formula  symmetry  case  method  result  measured
Mn₂Fe₃Al  No. 65  (151) surface  DFT (r2SCAN)  work function 4.32 eV  -
TbPt₂Sn  No. 194  -  DFT (r2SCAN)  volume per atom 20.2 A^3/atom  -
Tl2HgGeTe4  I-42m  -  GW (G₀W₀@r2SCAN)  calculated E_gap 0.55 eV  -
Zr2SnC MAX phase  P63/mmc  -  DFT (r2SCAN)  theoretical density 7.19 g/cm3; signed distance to the hull of all other phases (positive above) -17 meV per atom; cohesive energy E_c 6.44 eV atom⁻¹; DOS at E_F 0.39 per eV per atom  density 7.16 g/cm³ (211 MAX phase, theoretical density from lattice parameters)
LiPbCl₃  No. 63  -  DFT (r2SCAN)  volume per atom 22.6 A^3/atom  -
SrCaF4  I41/amd  -  diffusion Monte Carlo on cohesion (with LDA's fixed nodes, against r2SCAN)  DMC correction to E_coh -0.08 eV atom⁻¹  -
In₂SnS  No. 122  -  hybrid DFT (HSE06)  volume per atom 31.1 A^3/atom  -
Y₂Ir  No. 62  -  DFT (r2SCAN)  net magnetic moment μ 0.00 μB/atom  -
GeP₂S₆  No. 146  -  r2SCAN+rVV10  theoretical density 2.84 g/cm3; signed distance to the hull of all other phases (positive above) 14 meV per atom; cohesive energy E_c 3.55 eV atom⁻¹  -
ScTi₂N₂  No. 71  -  DFT (r2SCAN)  volume per atom 12.3 A^3/atom  -
Mn₃GaC  No. 221  -  DFT (r2SCAN)  E_form -0.16 eV atom⁻¹  -
MnRh₄  No. 87  -  DFT (r2SCAN)  E_form -0.17 eV atom⁻¹  -
MnFe₂Co  No. 225  double counting: fixed, bands: pbesol, kelvin: 600  PBEsol+DMFT at 600 K with a fixed double counting  DMFT magnetic-ion character of the band-edge states (lesser of the two edge values, 0 if there is no gap or a broad band defines it) 0.00 %; mean long-time local moment on manganese in dynamical mean-field theory 2.74 μ_B  -
VFeSb  No. 194  -  OFR2  volume per atom 14.4 A^3/atom  -
ordered In₀.₅Ga₀.₅As₀.₅P₀.₅  No. 160  -  derived from AFQMC on cohesion (with the RPA's size correction)  electron correlation contribution to the cohesive energy 1.64 eV atom⁻¹  -
Ba2BiTaO6  C2/m  -  hybrid DFT (HSE06)  calculated E_g^dir 3.60 eV  Ba2BiTaO6 (R-3): band gap 3.2 eV (film, 40 nm, optical absorption)